Calculated properties

rhombohedral Sn₄AgPt₂ (R3̄m, #166) by PET-MAD-S 1.6 (machine-learned potential) (remark: without LO-TO splitting) => highest optical phonon frequency at Γ 163 1/cm
orthorhombic CdGeAs₂ (Ama2, #40) by MACE-MPA-0 (machine-learned potential) (remark: without LO-TO splitting) => highest optical phonon frequency at Γ 254 1/cm; vs experiment: CdGeAs2 (I-42d): highest zone-centre phonon 273.7 cm⁻¹ (room-temperature micro-Raman)
Sn3Ge7C6 (R3m) by MACE-MPA-0 (machine-learned potential) (remark: without LO-TO splitting) => highest optical phonon frequency at Γ 758 1/cm
rhombohedral GaLaB₂O₆ (R3̄, #148) by DFT-PBEsol (remark: without LO-TO splitting) => highest optical phonon frequency at Γ 1219 1/cm
MgAgCd2Te4 (Ama2) by DFT-PBEsol (remark: without LO-TO splitting) => highest optical phonon frequency at Γ 244 1/cm
tetragonal Mn₃Nb₅ (P4/mmm, #123) by PET-OMat-S (machine-learned potential) (remark: without LO-TO splitting) => highest optical phonon frequency at Γ 269 1/cm
NbMo2Si3C6 (P3m1) by PET-OMat-S (machine-learned potential) (remark: without LO-TO splitting) => highest optical phonon frequency at Γ 752 1/cm
tetragonal InPt₆Sb (P4/mmm, #123) by DFT-PBEsol (remark: without LO-TO splitting) => highest optical phonon frequency at Γ 177 1/cm
AgNiCuAl (Pmmm) by PET-OMat-S (machine-learned potential) (remark: without LO-TO splitting) => highest optical phonon frequency at Γ 272 1/cm
MgSc2Fe (P4/mmm) by DFT (LDA) (remark: without LO-TO splitting) => highest optical phonon frequency at Γ 292 1/cm
M-Nb₂O₅, +1% uniaxial strain along [110] by DFT-PBEsol (remark: without LO-TO splitting) => highest optical phonon frequency at Γ 991 1/cm; vs experiment: unstrained Nb2O5 (H, P2/m): highest zone-centre phonon 995 cm⁻¹ (298 K)
MgNi2B2 (I4/mmm) by DFT-HSE06 (remark: without LO-TO splitting) => highest optical phonon frequency at Γ 715 1/cm
hexagonal RuZr₆Si₂ (P6̄2m, #189) by DFT-PBEsol (remark: without LO-TO splitting) => highest optical phonon frequency at Γ 313 1/cm
NbCr3Al2C2 (P3m1) by DFT-PBEsol (remark: without LO-TO splitting) => highest optical phonon frequency at Γ 691 1/cm
CH3Cl (P21/c), at 4 GPa by rVV10 (remark: without LO-TO splitting) => highest optical phonon frequency at Γ 3135 1/cm
wurtzite MgTe by PET-MAD-S 1.6+D3(BJ) (machine-learned potential) (remark: without LO-TO splitting) => highest optical phonon frequency at Γ 285 1/cm
tetragonal Fe₇Si (I4/mmm, #139) by DFT-r2SCAN (remark: doubtful; without LO-TO splitting) => highest optical phonon frequency at Γ 349 1/cm
tetragonal Zr₃Sr₄O₁₀ (I4/mmm, #139) by rigid-ion Morse (force field) (remark: without LO-TO splitting) => highest optical phonon frequency at Γ 886 1/cm
tetragonal Sn₄NiPd (P4/mmm, #123) by BLYP (remark: without LO-TO splitting) => highest optical phonon frequency at Γ 143 1/cm
Mn2Ru4SiGe (P4/mmm) by SevenNet-0 (machine-learned potential) (remark: without LO-TO splitting) => highest optical phonon frequency at Γ 291 1/cm
orthorhombic Rh₂Ni₂WNb (Imm2, #44) by DFT-PBEsol (remark: without LO-TO splitting) => highest optical phonon frequency at Γ 404 1/cm
orthorhombic SiSe2 (Ibam), +1.5% biaxial strain in the (001) plane by MACE-MPA-0+D3(BJ) (machine-learned potential) (remark: without LO-TO splitting) => highest optical phonon frequency at Γ 453 1/cm; vs experiment: unstrained SiSe2 (bulk chain structure of edge-sharing tetrahedra, Ibam): highest zone-centre phonon 515 cm⁻¹ (Raman)
In5GaN5As (P3m1) by PET-OMAD-S (machine-learned potential) (remark: without LO-TO splitting) => highest optical phonon frequency at Γ 602 1/cm
CoAgCuAl (Pmmm) by MACE-MPA-0 (machine-learned potential) (remark: without LO-TO splitting) => highest optical phonon frequency at Γ 285 1/cm
monoclinic Ga₅NPAs₃ (Cm, #8) by PET-OMat-S+D3(BJ) (machine-learned potential) (remark: without LO-TO splitting) => highest optical phonon frequency at Γ 550 1/cm
monoclinic C₃HClO₃ (P2₁/c, #14) by rVV10 (remark: without LO-TO splitting) => highest optical phonon frequency at Γ 3192 1/cm
alpha-KrF₂, at 4 GPa by DFT (LDA) (remark: without LO-TO splitting) => highest optical phonon frequency at Γ 524 1/cm
MgBeZn2Te4 (P3m1) by PET-MAD-S 1.6 (machine-learned potential) (remark: without LO-TO splitting) => highest optical phonon frequency at Γ 457 1/cm
La2SbTe (Cmme) by DFT-PBEsol (remark: without LO-TO splitting) => highest optical phonon frequency at Γ 152 1/cm
monoclinic Sn₆AgAu₂ (C2/m, #12) by SevenNet-l3i5 (machine-learned potential) (remark: without LO-TO splitting) => highest optical phonon frequency at Γ 103 1/cm
tetragonal Sn₂CuMgSb₄ (I4̄, #82) by PET-OMAD-S (machine-learned potential) (remark: without LO-TO splitting) => highest optical phonon frequency at Γ 272 1/cm
tetragonal In₃LaMg₄ (P4/mmm, #123) by DFT-HSE06 (remark: without LO-TO splitting) => highest optical phonon frequency at Γ 241 1/cm